Computed values

The (110) surface plane of RuFe2Ni (#123) (8.4 Å thick layer) was studied in PBEsol (remark: doubtful: the cells may differ in a second way, such as a distortion that only some of them made, so their differences needn't come from the stated change), where its work function equals 4.75 eV. A Va_Al^{0} center in AlSb (#156) (-0.75% biaxial strain in the (0001) plane, 36-atom supercell) was studied in PBEsol, where its mean outward shift of the defect site's first shell of neighbours equals -0.320 Å and its largest shift of a host atom equals 0.404 Å. Within PBEsol, the (0001) surface plane of hcp Sc (#194) (15.3 Å thick layer) is found to have a density of states within about 0.2 eV of the Fermi level of 2.400 states/eV per atom. Bi4Se3S2Te (Cm) was studied in PBE, where its computed band gap equals 0.24 eV. Within r2SCAN, the (100) surface plane of VWN2 (#44) (4.2 Å thick layer) is found to have a density of states within about 0.2 eV of the Fermi level of 0.853 states/eV per atom. Hf2ZrS6 (#12) was studied in PBE+D3(BJ) (remark: doubtful), where its mean electron mass equals 0.58 electron masses. Sn2Ge4TeSe5 (#1) was studied in PBEsol, where its density equals 5.996 g/cm³, its mean distance to the nearest neighbour equals 2.706 Å, its lattice constant a equals 7.067 Å, its lattice constant b equals 7.072 Å, its lattice constant c equals 7.109 Å and its mean distance from Te to its 6 nearest neighbours equals 2.987 Å. PdP2 (#15) was studied in PBEsol, where its volume equals 16.5 Å³ per atom. An As_Si center (next to 2 Nb, 4 Si and 2 Ti) in Ti3NbSi8 (#38) (with 12.5% arsenic) was studied in PBE, where its density of states within about 0.4 eV of the Fermi level equals 0.432 states/eV per atom. Within rSCAN, Bi2Ge2O7 (Fd-3m) (remark: doubtful: it includes the strain energy of another functional's geometry) is found to have an energy of formation of -1.60 eV per atom. A neutral As vacancy in Al5P3As2 (I-4m2) (50-atom cell, from the pure elements) was studied in MACE-MPA-0 (machine-learned potential), where its defect formation energy equals 3.22 eV. Within PBEsol, ordered Na0.5Li0.5Cl (#123) (remark: doubtful: it includes the strain energy of another functional's geometry) is found to have an energy of mixing from NaCl and LiCl in the Fm-3m structure of 38.78 meV/atom. Within RPBE, the (10-10) surface plane of Sc2VN3 (#164) (10.5 Å thick layer) is found to have a work function of 2.41 eV. Within PBEsol, In2CrO6 (P-31m) is found to have an energy of formation of -1.40 eV per atom. ordered Sn0.25Si0.75 (#12) was studied in GFN1-xTB (tight binding), where its shear modulus (Hill average) equals 36.20 GPa, its Young's modulus (Hill average) equals 94.90 GPa, its Poisson's ratio (Hill average) equals 0.311, its Vickers hardness (empirical estimate) equals 5.466 GPa, its longitudinal speed of sound in a polycrystal equals 6.125 km/s and its transverse speed of sound in a polycrystal equals 3.209 km/s. The (11-20) surface plane of WC-type MoP (9.7 Å thick layer) was studied in PBE, where its mean distance to the nearest neighbour equals 2.425 Å, its distance between the film's outermost nuclei equals 8.396 Å and its shortest distance between two atoms equals 2.375 Å. Sn3SiS8 (C2/m) was studied in LDA (remark: doubtful: it includes the strain energy of another functional's geometry), where its energy of formation equals -0.53 eV per atom. A neutral Cd vacancy in CsYCdSe3 (Cmcm) (36-atom cell, from the pure elements) was studied in PW91 (remark: doubtful: it includes the strain energy of another functional's geometry), where its defect formation energy equals 2.85 eV. The (11-20) surface plane of GaAlNP (#156) (7.1 Å thick layer) was studied in HSE06, where its ionization potential equals 5.89 eV. Within PBEsol, a thin (001)-oriented layer of MgPt2Al (thickness ≈ 10 Å, indices referred to the ordered cell, Zn substituted for the outermost Mg) is found to have a computed band gap of 0.00 eV. A Va_N^{0} center (site 1 of 2) in δ-MoN (#186) (32-atom host supercell) was studied in PBEsol, where its density of states within about 0.4 eV of the Fermi level equals 0.412 states/eV per atom. Na2CoGaO4 (#12) was studied in PBEsol, where its volume equals 9.8 Å³ per atom. LaGd3Pt4Bi4 (P-43m) was studied in PW91+U, where its largest spin moment on one atom equals 6.897 μB. The (100) surface plane of TiW (#65) (11.0 Å thick layer) was studied in PBE, where its work function equals 3.70 eV. Within LDA, ordered Si0.75Ge0.25O2 (#71) is found to have a density of 4.878 g/cm³, a mean distance to the nearest neighbour of 1.773 Å, a lattice constant a of 5.449 Å, a lattice constant b of 5.944 Å, a lattice constant c of 5.988 Å and a mean distance from Si to its 6 nearest neighbours of 1.783 Å. Within PBE, the (100) surface plane of orthorhombic NiSi (#62) (7.7 Å thick layer) (remark: doubtful: it includes the strain energy of another functional's geometry) is found to have a surface energy of 2.13 J/m². Within LDA, the (11-20) surface plane of KInS2 (#166) (5.8 Å thick layer) is found to have an ionization potential of 4.63 eV. Within BLYP+U, millerite (NiS) (R3m) is found to have a density of states within about 0.4 eV of the Fermi level of 0.453 states/eV per atom. CdGa2SnO6 (P-3m1) was studied in PBEsol, where its computed gap between filled and empty levels equals 0.000 eV. Within HSE06, BiSeI (Pnma) is found to have a computed band gap of 2.12 eV. As measured, it has a band gap of 1.31 eV (single crystal, optical measurement). TaMoS4 (#187) was studied in PBE+D3(BJ), where its lattice constant a equals 3.230 Å and its lattice constant c equals 11.99 Å. Within r2SCAN, a neutral Sb-on-Pd antisite in Pd2BiSb (P-6m2) (32-atom cell, from the pure elements) (remark: doubtful: it includes the strain energy of another functional's geometry) is found to have a defect formation energy of 1.47 eV.